Computed values

P$_2$Te$_2$O$_9$ (space group Cc, No. 9); HSE06; calculated minimum vertical gap between the valence and conduction bands 5.07 eV [experiment: band gap = 4.3 eV]
CuSe$_3$Br (space group Pmna, No. 53); r²SCAN+rVV10; volume per atom 24.9 Å3/atom [experiment: volume = 24.80 Å³/atom (diffraction)]
AlZnON (space group Pmc2$_1$, No. 26); r²SCAN's bands fitted to HSE06's (with spin-orbit coupling); HSE06+SOC band gap of the bands used 2.51 eV
Cd2GeS4 (space group I-4); r²SCAN+rVV10; shear elastic modulus 19 GPa; elastic modulus (E) 50 GPa
Mo$_2$Ti$_2$C$_3$ (space group C2/m, No. 12); r²SCAN with the coupling to phonons; r2SCAN electronic specific heat coefficient γ, including any spin-orbit correction 7.62 mJ/(mol K²)
Cu2Ga2TeS3 (space group C2); AMSET without the carriers' screening of phonons (r²SCAN's bands fitted to HSE06's, with spin-orbit coupling); polar optical phonon (POP) fraction of intrinsic electron scattering at 900 K 92 %; thermoelectric power factor (PF) anisotropy ratio, best/worst axis, with electron doping optimised for the best axis (AMSET, T = 900 K) 1.1; maximum n-type power factor along the best axis at 900 K (AMSET) 8.2 μW/(cm K²); n-type electrical conductivity from AMSET at a carrier density of 10¹⁹ cm⁻³ and T = 900 K 132 S/cm; AMSET carrier mobility at an n-type doping level of 10¹⁹ cm⁻³ and T = 900 K 82 cm² V⁻¹ s⁻¹
Zn$_2$SrSb$_2$(001) surface (space group I4/mmm, No. 139); r2SCAN; surface energy γ 0.34 J/m²
Y$_3$LiTe$_4$ (space group R-3m, No. 166); r²SCAN+rVV10; width of the transparency window above the lowest plasmon 0.09 eV; width of the photon-energy range with indefinite permittivity 0.42 eV; metric chroma (C*) 16; L* 50; a* 1; CIELAB b* -16
Ag2ZnSnS4 (space group I-42m); HSE06; highest zone-centre vibrational wavenumber from HSE06, excluding the LO shift 345 cm^-1; maximum IR mode intensity calculated with HSE06 593 km/mol per formula unit; volume-normalised total infrared band strength at the HSE06 level 10.23 km/mol per Å³; relative contribution of the most intense peak to the total infrared intensity at the HSE06 level 31 %; ν (strongest IR line, HSE06) 330 cm^-1
HfSe (space group P-6m2, No. 187); r2SCAN; spectrally averaged (400–700 nm) volume-normalised absorption of a small nanosphere in water 12.0 μm² per μm³
Pr2Ni3Si5 (space group Ibam); phonons alone in r²SCAN, at 300 K; electron mean free path λ at room temperature (r2SCAN) 11.1 nm
La2Rh (space group R-3m); r2SCAN; volume per atom 32.2 Å3/atom
Zn$_2$MgTe$_3$ (space group Cc, No. 9), temperature: 300; Boltzmann equation in the hybrid HSE06; mean phonon thermal conductivity at room temperature from Boltzmann transport with the HSE06 hybrid functional 12.10 W m-1 K-1; lowest directional lattice thermal conductivity at room temperature from the Boltzmann transport equation with HSE06 11.70 W m-1 K-1; κ$_L$ anisotropy (max/min) at room temperature from the HSE06 phonon BTE 1.10; mean ratio of phonon linewidth to phonon frequency at room temperature from the Boltzmann equation with HSE06 force constants 0.99 %
UMgSr$_2$O$_6$ (space group P2$_1$/c, No. 14); HSE06, with r²SCAN's spin-orbit correction; calculated bandgap of the photodiode absorber 3.74 eV
MgSb$_2$ (space group C2/m, No. 12); r²SCAN+rVV10; net magnetic moment μ 0.00 μB per atom
ZnCdGe$_2$As$_4$ (space group I-4, No. 82); r2SCAN; calculated bandgap 0.32 eV